C5H5CoN2S2 (P21/c): calculated and measured properties

Volume. Calculations give 11.55 Å³/atom with r2SCAN+rVV10. Measurements give 12.05 Å³/atom (150 K, diffraction).